First-principles data

orthorhombic In2AlN3 (Cmc2_1, no. 36) by PET-OMat-S (machine-learned potential) -> volume 14 Å³ per atom
trigonal ZrSn2S3Se3 (P3m1, no. 156) by rev-vdW-DF2 -> volume 24 Å³ per atom
rutile tin dioxide, -1% biaxial strain in the (110) plane by AM05 -> volume 12 Å³ per atom; vs experiment: unstrained SnO2 (P42/mnm): volume 11.91 Å³/atom (diffraction)
PtNiSi (I-4m2) by PET-OMat-S (machine-learned potential) (remark: doubtful) -> volume 14 Å³ per atom
cubic CoNiSi4 (Fd-3m, no. 227) by DFT-PBE -> volume 13 Å³ per atom
orthorhombic ordered In0.5Ga0.25Al0.25Sb0.25As0.75 (Pmm2, no. 25), +1% uniaxial strain along [010] by PET-OMAD-S (machine-learned potential) -> volume 27 Å³ per atom
ZnHfSi2O7 (C2) by DFT-PBE -> volume 12 Å³ per atom
PtPdGe2 (Pmn21), at 5 GPa by PET-OMat-S (machine-learned potential) -> volume 16 Å³ per atom
monoclinic Ti3CN2 (C2/m, no. 12), C2/m order by DFT-r2SCAN -> volume 10 Å³ per atom
orthorhombic Nb3WO8 (Cmmm, no. 65), -1% biaxial strain in the (010) plane by DFT-PBEsol -> volume 11 Å³ per atom
layered hexagonal scandium nitride by SCAN -> volume 13 Å³ per atom; vs experiment: ScN (Fm-3m): volume 11.46 Å³/atom (diffraction)
Cr2Nb2C3Si (P3m1), -0.5% biaxial strain in the (0001) plane by PET-OMat-S (machine-learned potential) -> volume 11 Å³ per atom
orthorhombic AlB3As4 (Imm2, no. 44), at 2 GPa by GFN1-xTB (tight binding) (remark: doubtful: it relaxed to a cell whose proportions differ from the given one's by over 8%) -> volume 16 Å³ per atom
calcite-type zinc carbonate by DFT (LDA) -> volume 9 Å³ per atom; vs experiment: volume 9.39 Å³/atom (diffraction)
trigonal ordered Ga0.5Al0.5Sb (P3m1, no. 156) by PET-OMat-S (machine-learned potential) -> volume 30 Å³ per atom
monoclinic ordered Si0.5Ge0.5 (Pm, no. 6) by Tersoff (force field) -> volume 21 Å³ per atom
rhombohedral Ag5As (R32, no. 155) by DFT-PBEsol -> volume 17 Å³ per atom
orthorhombic FeIrNi2 (Pmm2, no. 25) by DFT-PBE -> volume 12 Å³ per atom
cubic InCd3 (Pm-3m, no. 221) by PET-OMat-S (machine-learned potential) -> volume 24 Å³ per atom
tetragonal strontium zirconate (P4/mbm, no. 127) by MACE-MPA-0 (machine-learned potential) -> volume 14 Å³ per atom; vs experiment: SrZrO3 (Pnma): volume 13.79 Å³/atom (diffraction)
rhombohedral MoRh (R-3m, no. 166), +2% biaxial strain in the (0001) plane by PET-OMAD-S (machine-learned potential) -> volume 15 Å³ per atom
monoclinic Pb6SSe5 (C2/m, no. 12), at 4 GPa by GFN1-xTB (tight binding) -> volume 25 Å³ per atom
monoclinic CoAgCu4 (Pm, no. 6) by SevenNet-l3i5 (machine-learned potential) -> volume 13 Å³ per atom
cubic TaNiSi (F-43m, no. 216) by AM05 -> volume 15 Å³ per atom